Simulation summary

crystal; space group; case; method; remark; result; experiment
Mg2CdHgZn2Te6; P2; +2.4% biaxial strain in the (001) plane, other dimensions held; PET-OMat-S (machine-learned potential); -; "E_strain 10.16 meV per atom; mean biaxial stress (tension positive) 2.142 GPa"; -
hexagonal BaCdCO3F2; P6_3/m; on the lattice of BaZnCO3F2; GGA-PBEsol; without LO-TO splitting; ω_max(Γ) 1480 cm⁻¹; -
tetragonal NaCa2AsO; P4/mmm; -; PET-OMAD-S+D3(BJ) (machine-learned potential); -; lowest zone-center optical phonon frequency (negative if imaginary) 107.9 cm⁻¹; -
Sr2CuZn; R3m; -; r2SCAN+D3(BJ); -; lowest zone-center optical phonon frequency (negative if imaginary) 66.02 cm⁻¹; -
orthorhombic Ti2CuAl3; Cmmm; -; PET-OMat-S (machine-learned potential); -; V/N 15 Å3/atom; -
monoclinic yttrium monochloride; C2/m; -; rVV10; -; theoretical E_gap 0.0 eV; -
orthorhombic tellurium(IV) oxide; Pmc2_1; -; r2SCAN+D3(BJ); -; theoretical minimum direct energy gap 3.624 eV; TeO2 (alpha-TeO2 (paratellurite), P41212): smallest direct gap = 3.79 eV (powder, diffuse reflectance spectroscopy)
ferroelectric lithium metaniobate; R3c; +0.5% biaxial strain in the (11-20) plane; r²SCAN; -; lowest zone-center optical phonon frequency (negative if imaginary) 154.3 cm⁻¹; -
tetragonal HfIrCuSn; I-4m2; -; r²SCAN; doubtful: the gap is so narrow that the bands may be inverted; hole conductivity effective mass (directional harmonic mean) 0.415 m0; -
ScGaAl2N4; P-42m; +1.5% biaxial strain in the (001) plane; r²SCAN; -; strain perpendicular to the (001) plane -1.861 %; -
tetragonal LiSr2NSe; P4/mmm; -; r²SCAN; -; V/N 22 Å3/atom; -
Cd4S2SeTe; R3m; -; r²SCAN; -; V/N 29 Å3/atom; -
hexagonal ScRu3B2; P6/mmm; -; HSE; -; "average DOS within approximately ±0.2 eV of the Fermi level 0.480 states/eV per atom; Voigt–Reuss–Hill shear modulus 103.6 GPa; isotropic Young's modulus in the Voigt–Reuss–Hill (VRH) scheme 274.1 GPa; elastic stiffness c11 372.2 GPa; elastic stiffness c12 239.4 GPa; elastic stiffness c13 154.5 GPa"; -
TiMnIr8; P4/m; -; r²SCAN; -; ΔE_f -0.4 eV/atom; -
Sc2GeTe; P63/mmc; +3.6% uniaxial strain along [11-20]; r2SCAN+SOC; -; theoretical E_gap 0.0 eV; -
monoclinic ordered CaI0.5Cl1.5; Cm; -; r2SCAN+rVV10; -; V/N 32 Å3/atom; -
triclinic Zr3CuAu2Ga3Sn3; P-1; -1% biaxial strain in the (010) plane; PET-MAD-S 1.6 (machine-learned potential); -; "E_strain 2.161 meV per atom; mean biaxial stress (tension positive) -1.830 GPa"; -
SrRh2Zn; R-3m; -; HSE; -; theoretical E_gap 0.0 eV; -
tetragonal Ca2AuSb; P4/mmm; -; vdW-DF3-opt1; -; ΔE_f -0.9 eV/atom; -
tetragonal MoIr; P4/mmm; -; PBEsol+DMFT; -; "largest long-lived d-shell local moment in the paramagnetic state 0.020 μB; largest unscreened (instantaneous) d-shell local moment 1.754 μB; quasiparticle mass renormalisation 1.070"; -
L12 TaCo3; -; -; WC; -; average DOS within approximately ±0.4 eV of the Fermi level 1.072 states/eV per atom; -
WNb2Mo5; I4/mmm; -; PET-OMAD-S (machine-learned potential); -; "Voigt–Reuss–Hill shear modulus 85.59 GPa; isotropic Young's modulus in the Voigt–Reuss–Hill (VRH) scheme 229.3 GPa; elastic stiffness c11 397.7 GPa; elastic stiffness c12 159.4 GPa; elastic stiffness c13 158.0 GPa; elastic stiffness c33 397.0 GPa"; -
orthorhombic Ca2SnSe4; Pbam; -; GGA-PBEsol; -; V/N 25 Å3/atom; -
MgTaCu2; Pmmm; -; HSE; -; V/N 15 Å3/atom; -